Calculated properties

Formula	Symmetry	System	Theory	Remark	Volume per atom [A^3/atom]	experimental value
NiCo2Ge2	P4/mbm	at 10 GPa	r2SCAN meta-GGA	-	11	-
Y2Au2In	P4/mbm	-	DFT (PBEsol)	-	23	-
Co3Sn2S2	R-3m	-	BLYP	-	17	volume 15.54 Å³/atom (diffraction)
YAuO2	P63/mmc	-1.5% uniaxial strain along [11-20]	DFT (PBEsol)	-	16	-
NiMo2Si2	C2/m	+2% uniaxial strain along [001]	DFT (PBEsol)	-	13	-
HfSiO4	F-43m	-	HSE06 hybrid DFT	doubtful	23	HfSiO4 (I41/amd): volume 10.73 Å³/atom (diffraction)
Ga4PAs3	Amm2	-	GFN1-xTB (tight binding)	-	24	-
Mn2Au5	C2/m	spins ferromagnetic	DFT-LDA	-	16	Mn2Au5 (C2/m): volume 16.67 Å³/atom (diffraction)
Zr2IrSi2	Immm	-	PET-OMat-S (machine-learned potential)	-	17	-
Pb2ZnSeTe2	I4/mmm	-	DFT (PBEsol)	-	30	-
Sc6MnZnN2	R32	-	PET-OMat-S (machine-learned potential)	-	17	-
Ru6CoAu	Pm-3	-	r2SCAN meta-GGA	-	14	-
Zr3PbC	Cmcm	-	DFT (PBEsol)	-	19	-
LaAg2O4	I41/a	-	r2SCAN meta-GGA	-	14	-
GaAl2B2P5	R3m	-	PET-MAD-S 1.6 (machine-learned potential)	-	17	-
YTiNbIr2	I-4m2	-	HSE03	-	20	-